We ran PBEsol on MnFe5Ni4 [P4mm] and found that its volume is 10.8 Å³/atom.

When a neutral Sr-on-Nb antisite in Sr2FeNbO6 [P21/c] (40-atom cell) is calculated with HSE12 (remark: not the ground state), the computed widest gap near the Fermi level is 1.815 eV, the computed gap between filled and empty levels is 1.815 eV and the net spin moment of the cell is 17 μB. Experiment gives undoped Sr2FeNbO6 (cubic double perovskite, Fm-3m) a band gap of 2.06 eV.

When a neutral C vacancy (site 1 of 2) in a sheet of ZnB2C8N8 (19-atom cell) is calculated with GAM, the computed widest gap near the Fermi level is 3.315 eV and the computed gap between filled and empty levels is 3.315 eV.

When In2AlBP4 [Amm2] is calculated with rMGGAC, the computed widest gap near the Fermi level is 0.885 eV and the computed gap between filled and empty levels is 0.885 eV.

We ran PET-OMat-S (machine-learned potential) on a ZnInNO(010) slab [#26] (film thickness 5.8 Å) (remark: doubtful: the cells may differ in a second way, such as a distortion that only some of them made, so their differences needn't come from the stated change) and found that its surface energy is 0.45 J/m2.

When substitutional chromium on the copper site (Cr<sub>Cu</sub>) in H<sub>6</sub>Cu<sub>3</sub>ZnO<sub>6</sub>Cl<sub>2</sub> [#164] (sublattice concentration 1/6) is calculated with r2SCAN, the net spin moment of the cell is 7 μB.

We ran HSE06 on a PdAg<sub>5</sub>(100) slab [#65] (film thickness 6.1 Å) and found that its work function is 4.16 eV.

When neutral antisite bismuth on the silver sublattice (Bi<sub>Ag</sub>) (site 2 of 2) in LiAg<sub>2</sub>BiCl<sub>6</sub> [#146] (30-atom supercell, referenced to the pure elements) is calculated with HSE06 (remark: doubtful: it includes the strain energy of another functional's geometry), the formation energy is 1.20 eV.

We ran PBEsol on In<sub>4</sub>GeS<sub>3</sub> [#139] and found that its elastic constant C33 is 130.4 GPa, its elastic constant C44 is 28.67 GPa, its Poisson's ratio (Hill average) is 0.280, its longitudinal speed of sound in a polycrystal is 4.366 km/s, its transverse speed of sound in a polycrystal is 2.414 km/s and its elastic Debye temperature is 287.4 K.

We ran PBEsol on β-silver gallium oxide and found that its volume is 13.4 Å³/atom. In the lab, it shows a volume of 13.59 Å³/atom (293 K, diffraction).

When SrCuBi [#160] is calculated with HSE12s, the density of states within about 0.4 eV of the Fermi level is 0.087 states/eV per atom.

We ran r2SCAN on a neutral zinc vacancy defect (Vac<sub>Zn</sub>) (site 2 of 3) in 6H-zinc sulphide (supercell of 36 atoms, under zinc-rich conditions) and found that its formation energy is 4.63 eV.

We ran PBEsol on Sr<sub>3</sub>VPO<sub>8</sub> [#160] and found that its formation energy is -2.97 eV/atom.

When La<sub>5</sub>YIn<sub>6</sub> [#71] is calculated with PBEsol, the elastic Debye temperature is 194.0 K.

We ran SG4 on NH4At [P-43m] (remark: doubtful: it includes the strain energy of another functional's geometry) and found that its formation energy is -0.47 eV/atom.

We ran PBEsol on a (10-11) film of CoPt4 (about 7 Å thick ({733} on the underlying cubic axes), with Pd for the outermost Pt) and found that its work function is 5.32 eV.